DFT results

When FeLiPO4 [Fdd2, no. 43] is calculated with DFT-r2SCAN, the magnetic moment per atom is 0.57 μ_B/atom. In experiments on FeLiPO4 (orthorhombic olivine, Pnma), the saturation moment per atom is 0.6286 μB (single crystal, in a saturating field, 5 K, pulsed-field magnetization).
When VTiO4 [Cmmm, no. 65] (biaxially strained by +0.8% in the (100) plane) is calculated with DFT-PBEsol, the magnetic moment per atom is 0.17 μ_B/atom.
When NbFeS4 [Cmmm, no. 65] is calculated with DFT-PBE, the magnetic moment per atom is 0.00 μ_B/atom.
When bcc Ni is calculated with DFT-r2SCAN, the magnetic moment per atom is 0.65 μ_B/atom. Experimentally, Ni (bcc, Im-3m) has a saturation moment per atom of 0.52 μB (film under 3.5 nm thick on GaAs(001)).